| formula | space group | system | experiment | theory | remark | calculated band-gap energy [eV] |
|---|---|---|---|---|---|---|
| Zn4Te3Se | Amm2 | - | - | RS-DDH | - | 1.86 |
| Ag2AlGaS4 | I-4 | - | - | hybrid DFT (HSE06) | - | 2.73 |
| Hf3ZrS5Te3 | P3m1 | - | - | HSE06+D3(BJ) | - | 0.00 |
| Hf2Ga | I4/mcm | - | band gap = 0 eV (C16 (Al2Cu type), a metal, no gap) | hybrid DFT (HSE06) | - | 0.00 |
| CuInGeS4 | I-4 | biaxially strained by +3% in the (100) plane, cell otherwise fixed | - | hybrid DFT (HSE06) | - | 2.17 |
| Rb2CrCl4 | I4/mmm | - | - | hybrid DFT (HSE06) | doubtful | 1.23 |
| HP-Bi2O3 | P31c | -0.8% biaxial strain in the (0001) plane | unstrained Bi2O3 (tetragonal): band gap = 2.78 eV | r2SCAN0+SOC | - | 3.69 |
| ScNb4Cu | P4/mmm | on the lattice of ScZr4Cu | - | hybrid DFT (HSE06) | - | 0.00 |
| Mo2C | P-3m1 | at the lattice parameters of Ta2C | unstrained Mo2C (phase not stated): band gap = 0 eV (a metal, no gap) | hybrid DFT (HSE06) | - | 0.00 |
| Ba2LaTaO6 | R-3 | uniaxial [1-100] strain of +0.8% | - | r2SCAN-L | doubtful: the cells may differ in a second way, such as a distortion that only some of them made, so their differences needn't come from the stated change | 3.79 |
| ScNb2Mn3 | P4/mmm | pressure: 4 GPa | - | hybrid DFT (HSE06) | - | 0.00 |
| Sb2O5 | Fdd2 | - | Sb2O5 (phase not stated): band gap = 3.0 eV (anodic passive film on the metal) | r2SCAN+D3(BJ)-ATM | - | 1.75 |
| Ag2CuMg | Pmm2 | - | - | hybrid DFT (HSE06) | - | 0.00 |
| In2Ga3AlAs6 | P3m1 | - | - | hybrid DFT (HSE06) | - | 0.88 |
| PdO2 | P63mc | biaxial ε_∥ = +1%, (0001) plane | - | rMGGAC | - | 1.39 |
| anatase TiO2 | I41/amd | +0.5% uniaxial strain along [110] | unstrained TiO2 (anatase, I41/amd): band gap = 3.2 eV | DD-RSH-CAM | - | 4.46 |
| LuMgNO | P4/mmm | biaxially strained by +3% in the (110) plane, cell otherwise fixed | - | DFT (r2SCAN) | - | 1.40 |
| hexagonal BN | - | pressure: 4 GPa | BN (h-BN, P63/mmc) at ambient pressure: band gap = 6.1 eV | hybrid DFT (HSE06) | doubtful: the step to a band edge, which was taken from another method's bands, may not hold here | 5.44 |
| TiRh2 | Cmmm | - | - | BEEF-vdW | - | 0.00 |
| CaRuGa2 | P4/mmm | - | - | DFT (LDA) | - | 0.00 |
| CdHe2HfF6 | Fm-3m | at the lattice parameters of CdHe2TiF6 | - | DFT (PBEsol) | - | 6.59 |
| CaZn3Se4 | Pm | - | - | GW (G₀W₀@HSE06) | - | 2.91 |
| KSbS2 | C2/c | uniaxial [010] strain of -1.5% | unstrained KSbS2 (C2/c): band gap = 1.67 eV (polycrystal, 300 K, database entry flagged as not calculated) | B1WC | - | 2.39 |
| cooperite (PtS) | - | - | band gap = 0.64 eV (tetragonal, B17, polycrystal, thermal gap, p-type) | hybrid DFT (HSE06) | - | 1.71 |
| TiMo2Si2C5 | R3m | - | - | DFT (r2SCAN) | - | 0.00 |
| CsVF3 | Pm-3m | - | - | PBEsol+D3(BJ)-ATM | - | 1.49 |
| ZrNi4Ag | F-43m | +2.4% biaxial strain in the (001) plane | - | MN12-SX | - | 0.00 |
| K2PtP2 | Cmcm | - | - | DFT (r2SCAN) | - | 0.79 |
| Ga5As4Sb | Imm2 | at the lattice parameters of Al5As4Sb | - | DFT (LDA) | - | 0.00 |
| MgZn2Se3 | Pmn21 | at the lattice parameters of MgZn2S3 | - | hybrid DFT (HSE06) | - | 3.40 |
| KSmSe2 | R-3m | - | - | hybrid DFT (HSE06) | - | 0.00 |
| Na2CdGeSe4 | I-42m | - | - | hybrid DFT (HSE06) | - | 2.37 |